First-principles data

Sr₂ScNbO₆ in I4/m, no. 87 was studied in HSE, where its calculated smallest direct gap equals 4.505 eV.
Within GGA-PBEsol, Cs2Te in Pnma is found to have a lattice constant a of 9.277 Å, a lattice constant b of 5.723 Å, a lattice constant c of 11.40 Å, a density of 4.318 g/cm³ and a mean distance to the nearest neighbour of 3.740 Å. In the lab, it shows a = 9.512, b = 5.838, c = 11.748 Å (on the paper's own axes) and a density of 4.3 g/cm³ (pycnometric).
PtPdSi in P6̄2m, no. 189 was studied in DFT-LDA, where its volume equals 14.0 Å³/atom.
tungstia (WO₃) in P4̄2₁m, no. 113 was studied in GGA-PBE, where its lattice constant a equals 7.633 Å, its lattice constant c equals 3.927 Å, its density equals 6.731 g/cm³, its mean distance to the nearest neighbour equals 1.794 Å, its shortest distance from W to its first shell of neighbours equals 1.772 Å and its longest distance from W to its first shell of neighbours equals 2.165 Å. In the lab, WO3 (monoclinic, P21/c) shows a density of 7.2 g/cm³.
Within PET-MAD-S 1.6 (machine-learned potential), CaSi6N8 in Imm2 is found to have an energy of formation of -1.28 eV/atom.
TiSiC₂ in Ima2, no. 46 was studied in rVV10 (remark: doubtful: it includes the strain energy of another functional's geometry), where its energy relative to the R3m order equals 27.03 meV/atom.
Within GGA-PBEsol, ordered Ga₀.₇₅Al₀.₂₅N in P3m1, no. 156 (remark: without LO-TO splitting) is found to have a top optical phonon of 757 cm-1.
Within GGA-PBEsol, Ta₂S₅ in C2/m, no. 12 is found to have an energy of formation of -0.66 eV/atom.
Mn3Zn2Ga in P4/mmm was studied in PET-OMat-S (machine-learned potential), where its elastic constant C44 equals 89.30 GPa.
Within GGA-PBE, IrNiSi in Pnma, no. 62 is found to have a volume of 12.5 Å³/atom.
strontium zirconium trioxide (SrZrO₃) in P4mm, no. 99 was studied in HSE06@PBE, where its calculated band gap equals 5.24 eV.
Li₂F in P3̄m1, no. 164 was studied in PBE+SOC (remark: without LO-TO splitting), where its top optical phonon equals 541 cm-1.
Within GGA-PBE, a 2D sheet of ReSSe is found to have a density of states within about 0.2 eV of the Fermi level of 0.529 states/eV per atom.
Au in Fm-3m was studied in r²SCAN, where its elastic constant C44 equals 26.07 GPa, its Poisson's ratio (Hill average) equals 0.443, its longitudinal speed of sound in a polycrystal equals 3.104 km/s, its transverse speed of sound in a polycrystal equals 0.993 km/s and its elastic Debye temperature equals 129.5 K. Measurements on Au (Fm-3m) find a C44 of 42 GPa (fcc, 298 K), a Poisson's ratio of 0.42 (hard drawn), a longitudinal speed of sound of 3.24 km/s (polycrystal, 295 K), a transverse speed of sound of 1200 m/s (293 K, hard drawn) and a Debye temperature of 170 K (3-layer polytype, calorimetric, Debye curve fitted where Cm = half of 3R).
Within vdW-DF-C09, nickel(II) niobate (NiNb₂O₆) in P1̄, no. 2 (with the lattice vectors of NiV₂O₆) is found to have a net moment of 0.22 μB/atom.
Within EAM (force field), WMo₅ in P4/mmm, no. 123 (-1.6% axial strain in the [001] direction) is found to have an energy relative to the unstrained cell of 4.790 meV/atom and a uniaxial stress, positive in tension of -6.054 GPa.
LiHgB₂C₂ in P3̄m1, no. 164 (under 8 GPa pressure) was studied in PBE+D4, where its density of states within about 0.2 eV of the Fermi level equals 0.241 states/eV per atom.
B₄AsSb₃ in Amm2, no. 38 was studied in GGA-PBEsol, where its lowest optical phonon at the zone centre (negative if imaginary) equals 93.86 cm⁻¹.
Ag₂SnBr₆ in Fm3̄m, no. 225 was studied in r²SCAN, where its calculated smallest direct gap equals 1.181 eV.
Within PET-OMAD-S (machine-learned potential), ordered W₀.₅Mo₁.₅N in P4̄m2, no. 115 (ordering with P4̄m2 symmetry, 33% of pairs unlike) is found to have a volume of 11.8 Å³/atom.
Within r2SCAN+rVV10, Ta₃Ru₂Rh₂Co₅ in Pmm2, no. 25 is found to have a density of states within about 0.4 eV of the Fermi level of 0.857 states/eV per atom.
Within GGA-PBEsol, Ni3Ag3Sn2 in Pm is found to have a lattice constant a of 5.380 Å, a lattice constant b of 4.254 Å, a lattice constant c of 5.431 Å, a density of 10.01 g/cm³, a mean distance to the nearest neighbour of 2.597 Å and a β of the conventional cell of 100.4 °.
Within CHGNet 0.3.0+D3(BJ) (machine-learned potential), anatase TiO2 in I41/amd (+3% biaxial strain in the (001) plane) is found to have a volume of 11.7 Å³/atom. Experiment gives unstrained TiO2 (I41/amd) a volume of 11.17 Å³/atom (diffraction).
Within PBE+D3(BJ), YTaBr₂Cl₆ in P1, no. 1 (-0.5% axial strain in the [001] direction) (remark: doubtful) is found to have a hole mass (harmonic mean over directions) of 2.395 m_e.
Within GGA-PBEsol, ZrVTi₂Ge₂Si₆ in C2, no. 5 (with the lattice vectors of HfZrTi₂Ge₂Si₆) is found to have a calculated band gap of 0.00 eV.
Within WC, Fe₃PtNi₄ in P4/mmm, no. 123 (+1% axial strain in the [001] direction) is found to have a density of states within about 0.2 eV of the Fermi level of 0.751 states/eV per atom, a spin polarisation near the Fermi level of -51.39 % and a largest spin moment on one atom of 2.803 μB.
Within PET-OMAD-S (machine-learned potential), CdAgCu2 in P4/mmm is found to have a lowest optical phonon at the zone centre (negative if imaginary) of 94.62 cm⁻¹.
Within GGA-PBE, NaAlTe₂ in I4/mcm, no. 140 (under 1 GPa pressure) is found to have a mean electron mass of 0.29 m_e.
Within GGA-PBEsol, lonsdaleite-type elemental tin (remark: without LO-TO splitting) is found to have a top optical phonon of 188 cm-1. Experimentally, Sn (β-Sn, I41/amd) has a highest zone-centre phonon of 132.5 cm⁻¹ (Γ5 mode, neutron scattering).
Within PBE+D3(BJ), MoReS2Se2 in Cm is found to have a lattice constant a of 25.46 Å, a lattice constant b of 3.171 Å, a lattice constant c of 5.542 Å, a density of 7.652 g/cm³, a mean distance to the nearest neighbour of 2.426 Å and a β of the conventional cell of 102.1 °.
Within DFT-LDA, famatinite (Cu₃SbS₄) (-0.75% biaxial strain parallel to (001)) is found to have a volume of 18.5 Å³/atom. As measured, unstrained Cu3SbS4 (I-42m) has a volume of 19.55 Å³/atom (diffraction).
Within RPBE, lutetium orthoaluminate (LuAlO₃) in C2/m, no. 12 is found to have a calculated band gap of 4.27 eV.